Simulation summary

In experiments on PbCO3 (Pnma), the volume is 13.50 Å³/atom (diffraction). With SCAN, we obtain for aragonite-type PbCO3 an atomic volume of 13.4 Å3/atom.